First-principles data

CoIr$_{4}$Mo$_{3}$ [#35] by PBEsol → atomic volume 14.1 Å3/atom
Si2H2Cl4 [P21/c], at 3 GPa by HSE06+D3 → atomic volume 19.5 Å3/atom
cubic perovskite NbSrO$_{3}$ by HSE06 → atomic volume 13.0 Å3/atom; vs measured: NbSrO3 (Pnma): volume 13.07 Å³/atom (diffraction)
Mo$_{2}$PtSe$_{2}$Te$_{4}$ [#187] by r²SCAN+rVV10 → atomic volume 25.4 Å3/atom
Sn$_{4}$CdSe$_{5}$ [#139] by optPBE-vdW → atomic volume 27.7 Å3/atom
Sb$_{2}$GeTe$_{4}$ [#119] by PET-MAD-S 1.6 (machine-learned potential) → atomic volume 31.8 Å3/atom
AlSbSSe$_{3}$ [#1] by MACE-MPA-0+D3(BJ) (machine-learned potential) (remark: doubtful: it relaxed to a cell whose proportions differ from the given one's by over 8%) → atomic volume 26.4 Å3/atom
IrMnZr [#74], -0.75% biaxial strain in the (001) plane by MACE-MPA-0 (machine-learned potential) → atomic volume 15.9 Å3/atom
Al$_{7}$P$_{6}$Sb [#8] by PBEsol → atomic volume 21.5 Å3/atom
Sn$_{2}$CoCu$_{3}$Ag$_{2}$ [#6], at 4 GPa by r2SCAN → atomic volume 14.9 Å3/atom
MoTaAsP [#44] by r2SCAN → atomic volume 15.9 Å3/atom
In$_{2}$CsP [#141] by MACE-MPA-0 (machine-learned potential) → atomic volume 52.1 Å3/atom
B20 cobalt monosilicide [#198], -1.5% biaxial strain in the (110) plane by N12 → atomic volume 10.6 Å3/atom
Pb$_{2}$Si$_{6}$C$_{7}$Ge [#160] by r2SCAN → atomic volume 13.3 Å3/atom
ordered K$_{1.5}$Na$_{0.5}$AuAs [#6], at 8 GPa by PBEsol → atomic volume 22.4 Å3/atom
Be$_{4}$Mg$_{3}$S$_{3}$Te$_{4}$ [#160] by r2SCAN → atomic volume 23.0 Å3/atom